DFT results

formula & space group & system & method & volume [Å³/atom] & lab value \\
\hline
CsLaS2 & R-3m & - & HSE06 & 33 & - \\
V5B2P & I4/mcm & - & PBE & 11 & - \\
cesium hexachlorotungstate(IV) & I4/mmm & - & r2SCAN+rVV10 & 29 & Cs2WCl6 (Fm-3m): volume = 29.87 Å³/atom (293 K, diffraction) \\
Ag2BaGeSe4 & I222 & - & PBE & 28 & volume = 26.44 Å³/atom (diffraction) \\
Cu2B6S3 & F4132 & no spin & r2SCANh & 12 & - \\
BeCo2O4 & Pnma & - & r2SCAN+U & 8 & - \\
Hf2Pt2Sn & P4/mbm & - & PBE & 20 & - \\
KFeO3 & Fd-3m & - & r2SCAN+U & 12 & - \\
TcN4Cl2 & C2/m & - & r2SCAN+rVV10 & 23 & - \\
Sc4Ni3Ge4 & C2/m & - & r2SCAN & 16 & - \\
Mg3Cd3Bi4 & Pm & - & r2SCAN & 28 & - \\
NaBe13 & Fm-3c & - & r2SCAN & 10 & - \\
TiV2O7 & P63/mmc & - & r2SCAN & 18 & - \\
Li2W3O10 & C2 & - & PBE & 31 & - \\
ordered Na0.75Li0.25ReO4 & P-1 & - & HSE06 & 17 & - \\
CaLu2HfO4F4 & I-4 & - & r2SCAN & 12 & - \\
Mg2In2Te5 & C2 & - & PBE & 37 & - \\
NbTc2Al & Fm-3m & - & r2SCAN & 15 & - \\
NaCu3HfSe4 & P-43m & - & r2SCAN & 24 & - \\
Sr5Sb3Cl & P63/mcm & - & PBE & 33 & - \\
NiZr4S8 & P3m1 & - & r2SCAN & 21 & - \\
Pd4AuHg2Sn & P4/mmm & - & r2SCAN & 17 & - \\
LiYbInPb & Pmmm & spin-restricted & r2SCAN & 25 & - \\
rubidium nickel tribromide & P63/mmc & - & r2SCAN+rVV10 & 28 & volume = 28.40 Å³/atom (diffraction) \\
lanthanum(III) fluoride & P63/mmc & - & r2SCAN+rVV10 & 14 & volume = 13.70 Å³/atom (diffraction) \\
BeCN2 & I-42d & - & r2SCAN & 9 & - \\
NaSrRe3O12 & P63/m & - & HSE06 & 18 & - \\
Mg(CN)2 & P-43m & - & PBE & 24 & - \\
HgCrF6 & R-3 & - & r2SCAN+U & 14 & volume = 13.54 Å³/atom (diffraction) \\
VPd2 & Immm & spin-restricted & r2SCAN & 14 & VPd2 (Immm): volume = 14.18 Å³/atom (diffraction) \\
Fe6NiAs & I4/mmm & - & r2SCAN & 12 & - \\
LiUSbO6 & R3 & - & r2SCAN & 13 & - \\